First-principles data

DFT (PBEsol) run on NiAs-type chromium monotelluride, (10-10) facet, 7.0-Å-thick slab finished: avg. NN distance r_NN = 2.768 Å, separation of the film's two opposite outermost atomic planes = 5.917 Å, minimum interatomic distance = 2.763 Å
DFT (PBEsol) run on Al3AsSb2 in P3m1, #156, neutral antimony monovacancy (site 4 of 4), calculated in a cell of 36 atoms (remark: doubtful) finished: total magnetization of the cell = 0.499 μ_B, maximum local spin moment = 0.028 μ_B
DFT (PBEsol) run on bcc iron, (110) facet, 17.7-Å-thick slab finished: DOS near E_F (about ±0.2 eV) = 1.030 states/eV per atom, spin polarization near the Fermi level = 30.68 %, maximum local spin moment = 2.430 μ_B
PET-OMat-S (machine-learned potential) run on CoNi2Si6 (cobalt nickel silicide) in I4/mmm, #139, (100) facet, 3.8-Å-thick slab finished: surface energy per unit area = 1.35 J m⁻²
SevenNet-l3i5 (machine-learned potential) run on indium monotelluride in I4/mcm, #140 finished: enthalpy of formation = -0.30 eV per atom; vs expt.: formation enthalpy = -17.2 kcal/mol, or -0.373 eV/atom (298 K)
r2SCAN meta-GGA run on Pb2SeTe in R-3m, #166, (11-20) facet, 4.5-Å-thick slab finished: ionization potential (IP) = 4.99 eV
DFT (PBE) run on TiV3O8 (titanium vanadium oxide) in Cmmm, #65 finished: DOS near E_F (about ±0.4 eV) = 0.478 states/eV per atom, spin polarization near the Fermi level = 88.70 %, maximum local spin moment = 0.811 μ_B
DFT (PBE) run on NbTa in Cmmm, (100) surface, 4.9 Å film finished: DOS near E_F (about ±0.2 eV) = 0.857 states/eV per atom
r2SCAN+D3(BJ) run on α-bismuth selenide, ultrathin sheet, 2-layer slab finished: calculated lowest direct band-gap energy E_dir = 0.750 eV; vs expt.: Bi2Se3 (tetradymite-type layered, R-3m): optical gap = 0.58 eV (few layers, film, 4 layers, optical absorption)
LAK run on dhcp aluminum in P63/mmc, #194, neutral lattice vacancy (site 2 of 2), calculated in a cell of 48 atoms (remark: doubtful) finished: DOS near E_F (about ±0.4 eV) = 0.378 states/eV per atom
DFT (PBE) run on Ta2CuAl in Pmmm, (110) surface, 4.6 Å film finished: calculated band-gap energy = 0.00 eV
r2SCAN meta-GGA run on zirconium oxysulfide in P213, #198 finished: Hill-averaged shear modulus G_H = 58.42 GPa, E_VRH = 154.2 GPa, C11 = 216.7 GPa, C12 = 105.7 GPa, C44 = 60.46 GPa, isotropic Poisson ratio (VRH) = 0.320
DFT (PBEsol) run on zeta-Nb4C3, neutral interstitial nitrogen, 28-atom cell, Nb-rich growth conditions finished: formation energy E_f = -2.75 eV
r2SCAN meta-GGA run on SrCuP (strontium copper phosphide) in P63/mmc, #194, neutral strontium monovacancy, 24-site supercell, all Δμ = 0 relative to the elemental phases finished: formation energy E_f = 3.61 eV
HSEsol run on WSSe, ultrathin sheet (remark: doubtful) finished: CBM depth below vacuum = 3.88 eV
DFT (PBEsol) run on GeSi3O8 in P2/m, #10, phosphorus replacing oxygen (site 1 of 4), 6.25% P doping finished: total magnetization of the cell = 1 μ_B, maximum local spin moment = 0.315 μ_B
PET-MAD-S 1.6 (machine-learned potential) run on Ga4Al2As5Sb in Pm, #6, bismuth replacing antimony, on 1 of 4 sublattice sites finished: substitutional energy = 0.69 eV
PBE+D3(BJ) run on BiSbBr6 in R3 finished: low-frequency dielectric constant = 13.5
DFT (PBEsol) run on orthorhombic platinum silicide in Pnma, #62 finished: unit-cell edge length a = 5.589 Å, length of lattice vector b = 3.601 Å, c = 5.942 Å, ρ_calc = 12.39 g/cm3, avg. NN distance r_NN = 2.427 Å, minimum interatomic distance = 2.427 Å; vs expt.: a = 5.93 Å (oP8, on the paper's own axes), density = 12.4 g/cm³ (orthorhombic, 298 K)
DFT-LDA run on Sc2InAlN4 in Pmm2, Cd substituting for Al, 1 in 4 (remark: doubtful: it includes the strain energy of another functional's geometry) finished: substitutional energy = 4.20 eV
rev-vdW-DF2 run on GeBiSbTe4 in R3m, sheet, 1 layer (remark: doubtful) finished: CBM depth below vacuum = 5.02 eV
revPBE run on BaPtSi3 (barium platinum silicide) in I4mm, #107 finished: DOS near E_F (about ±0.4 eV) = 0.323 states/eV per atom
PET-OMat-S (machine-learned potential) run on B2 NiAl in Pm-3m, (110) surface, 10.2 Å film finished: surface energy per unit area = 1.57 J m⁻²
DFT-LDA run on In3PSb2 in P3m1, #156, germanium replacing antimony (site 2 of 2), 25% Ge doping finished: DOS near E_F (about ±0.4 eV) = 0.210 states/eV per atom